Computed values

formula	space group	experiment	functional	remark	theoretical band gap [eV]
WPd3Cu2	#123	-	r²SCAN	-	0.0
antifluorite Mg2Sn	Fm-3m	band gap = 0.33 eV (0 K, indirect)	GW (G0W0 from HSE06)	-	0.5
Rb2Ag2SnTe4	#42	-	HSE	-	1.1
Hf4Ru7Si6	Im-3m	-	r²SCAN	-	0.0
AgSnBr3	#11	-	HSE	-	3.1
AgCuZnF6	C2/c	-	r²SCAN+U	-	0.9
CeThN2Te	#107	-	HSE	-	1.6
RbSn2Br5	#140	optical gap = 3.08 eV (powder, 295 K, diffuse reflectance)	HSE	-	3.0
Li2BaPH	Cmcm	-	HSE	-	1.9
Ni2AuZn3	#123	-	r²SCAN	-	0.0
K4CuSi2O7	#2	-	HSE	-	3.8
Mg3In2Sn3	#5	-	HSE	-	0.0
C7H5O2Cl (chlorobenzoic acid)	#2	-	HSE	-	4.2
Ce2Th2Te7	#8	-	HSE	-	0.1
Cs2PuCl4	#139	-	HSE	-	0.9
LiAtO3	P63	-	HSE	-	3.9
YAu6In2	#12	-	r²SCAN	-	0.0
Li3TbY2S6	#12	-	r²SCAN	4f levels left out	2.3
Rb2Li2CeSe4	#12	-	HSE	-	1.8
MnGa2I6Cl2	#12	-	HSE	-	3.2
Cs2RbK3I6	#12	-	r²SCAN+rVV10	-	4.4
Sc2Fe3Sn	#194	-	r²SCAN	-	0.0
BaRh2F12	#2	-	HSE	-	2.0
YF3 (yttrium fluoride)	#63	-	GW (G0W0 from r²SCAN)	-	12.0
RbCm2F8	C2/m	-	HSE	-	0.0
LaPtTe	#12	-	r²SCAN+rVV10	-	0.0
TlFeCl5	#2	-	HSE	-	2.8
Sn2Se3 (tin sesquiselenide)	#62	-	HSE	-	1.0
CuTa2O6 (copper(II) tantalate)	#44	CuTa2O6 (phase not stated): band gap = 2.4 eV	HSE	-	3.5
Pt5GaAs	#123	-	HSE	-	0.0
Co2AlB2	#127	-	r²SCAN	-	0.0
Y7Co2S2	#44	-	r²SCAN	-	0.0